First-principles data

PET-MAD-S 1.6 (machine-learned potential) run on hexagonal HfSiC2 [P63mc] finished: volume = 13 Å³/atom
PET-OMat-S+D3(BJ) (machine-learned potential) run on 2H-WSe2, ε_biax = -2.4% in the (0001) plane finished: volume = 19 Å³/atom [expt.: unstrained WSe2 (P63/mmc): volume 20.15 Å³/atom (diffraction)]
MACE-MPA-0 (machine-learned potential) run on cubic MgZnSc4Se8 [F-43m], ε_biax = -1% in the (001) plane finished: volume = 25 Å³/atom
PBEsol run on Ga3AlP4 [Amm2], -0.75% biaxial strain in the (001) plane finished: volume = 20 Å³/atom